First-principles data

We ran r2SCAN meta-GGA on Co5Ir2Pd8 (I4/m) and found that its energy of formation is 0.02 eV/atom.
We ran r2SCAN+rVV10 on Sr2In2S3 (#199) and found that its energy of formation is -1.48 eV/atom.
We ran r2SCAN meta-GGA on Mo6Ni3GaN2 (P21) and found that its energy of formation is -0.32 eV/atom.
When Si33C31 (#156) is calculated with r2SCAN meta-GGA, the energy of formation is -0.25 eV/atom.
When Zn3SeO6 (#148) is calculated with r2SCAN+rVV10, the energy of formation is -1.28 eV/atom.
We ran DFT (PBEsol) on Na3Mg2NbO6 (#12) and found that its energy of formation is -2.41 eV/atom.
When Mn2Pd5Pb (C2/m) is calculated with r2SCAN meta-GGA, the energy of formation is -0.41 eV/atom.
We ran r2SCAN+rVV10 on mohite (Cu2SnS3) and found that its energy of formation is -0.43 eV/atom. Measurements on it find a formation enthalpy of -263.8 kJ/mol (powder, measured enthalpy of 2CuS + SnS reaction).
When NaMo8Sb (#129) is calculated with r2SCAN+rVV10, the energy of formation is -0.01 eV/atom.
We ran r2SCAN+rVV10 on CoRh2S4 (#12) and found that its energy of formation is -0.58 eV/atom.
We ran r2SCAN meta-GGA on ZrMoC2 (#166) and found that its energy of formation is -0.49 eV/atom.
We ran r2SCAN meta-GGA on La2YThN4 (#13) and found that its energy of formation is -1.71 eV/atom.
When Re7CN2 (P-3m1) is calculated with r2SCAN meta-GGA, the energy of formation is -0.09 eV/atom.
We ran r2SCAN+U on Hf2TiO6 (#14) and found that its energy of formation is -3.67 eV/atom.
When MgAl2O4 (#51) is calculated with r2SCAN meta-GGA, the energy of formation is -3.22 eV/atom. Experiment gives MgAl2O4 (spinel, Fd-3m) a formation enthalpy of -549.5 kcal/mol, or -3.404 eV/atom (298.15 K, activity-corrected Al-Mg melt equilibrium).
When Ru2B (#164) is calculated with r2SCAN meta-GGA, the energy of formation is 0.10 eV/atom.
We ran r2SCAN+rVV10 on NaCaO(OH) (#4) and found that its energy of formation is -2.17 eV/atom.
When Zn4PSeSBr (I-4) is calculated with HSE06 hybrid DFT, the energy of formation is -0.74 eV/atom.
We ran r2SCAN meta-GGA on CaLaAlO4 (#107) and found that its energy of formation is -3.47 eV/atom.
When brownmillerite Ca2Al2O5 is calculated with HSE06 hybrid DFT, the energy of formation is -3.13 eV/atom. As measured, Ca2Al2O5 (phase not stated) has a formation enthalpy of -704 kcal/mol, or -3.39 eV/atom (298 K).
We ran r2SCAN meta-GGA on NaBiS2 (#141) and found that its energy of formation is -0.86 eV/atom.
When Cs2NaGdH2F4 (#164) is calculated with HSE06 hybrid DFT, the energy of formation is -2.37 eV/atom.
We ran r2SCAN meta-GGA on 2H-YCuO2 (#194) and found that its energy of formation is -2.59 eV/atom.
We ran HSE06 hybrid DFT on Be7Si7B2As16 (#81) and found that its energy of formation is -0.23 eV/atom.